Simulation summary

cubic Fe₂GeO₄ (space group No. 227)
functional: GGA-PBEsol
N(E) within ~0.4 eV of E_F: 0.486 states/eV per atom
spin polarization near the Fermi level: -98.64 %
maximum atom-resolved spin moment: 3.573 μB
experiment: ordered moment 3 μB (for Fe, give or take 0.1, in a non-coplanar order with six propagation vectors, by neutron diffraction, on a single crystal)

rhombohedral PbSSeSn (space group No. 160)
functional: GW (G0W0@PBE)
theoretical lowest direct bandgap: 0.234 eV

orthorhombic GeSiSn₂ (space group No. 25), biaxial ε_∥ = +0.75%, (001) plane
functional: GGA-PBEsol
N(E) within ~0.2 eV of E_F: 0.065 states/eV per atom
elastic strain energy: 0.760 meV per atom
direction-averaged in-plane stress σ_ip (positive for tension): 0.670 GPa

rhombohedral LiInHf₂O₆ (lithium indium hafnium oxide) (space group No. 146)
functional: SevenNet-0 (machine-learned potential)
cell volume per atom: 12.5 Å³ per atom

tetragonal PbAl₂HfO₆ (lead aluminum hafnium oxide) (space group No. 123)
functional: DFT-LDA
electron band mass: 0.49 m_0

orthorhombic Pb₂Si (lead silicide) (space group No. 44)
functional: PET-OMAD-S (machine-learned potential)
remark: without LO-TO splitting
highest-frequency Γ mode without LO–TO splitting: 281 1/cm

Zn4P2S (space group P4/mmm)
functional: GGA-PBEsol
remark: doubtful: it includes the strain energy of another functional's geometry
formation energy from the elements: 0.00 eV/atom

orthorhombic GePt₂Si (space group No. 26), biaxial ε_∥ = -1%, (001) plane
functional: GGA-PBE
distance from platinum to the furthest atom in its first coordination sphere: 3.016 angstrom
out-of-plane strain normal to (001): 1.144 %

AsBrZr, nanosheet, +4% in-plane biaxial strain
functional: GGA-PBEsol
remark: doubtful
conduction band minimum below the vacuum level: 4.57 eV

orthorhombic Ta₂O₅ (tantalum oxide) (space group No. 59), biaxial ε_∥ = +3%, (100) plane
functional: HSE06@PBE
theoretical bandgap energy: 4.42 eV
experiment: unstrained Ta2O5 (phase not stated): band gap 4.0 eV

hexagonal ZrWN₂ (zirconium tungsten nitride) (space group No. 174)
functional: DFT-LDA
remark: doubtful: it includes the strain energy of another functional's geometry
formation energy from the elements: -1.50 eV/atom

orthorhombic Cl₂F₂Ti (space group No. 65), biaxial ε_∥ = +0.5%, (010) plane
functional: rev-vdW-DF2
elastic strain energy: 0.331 meV per atom
direction-averaged in-plane stress σ_ip (positive for tension): 0.786 GPa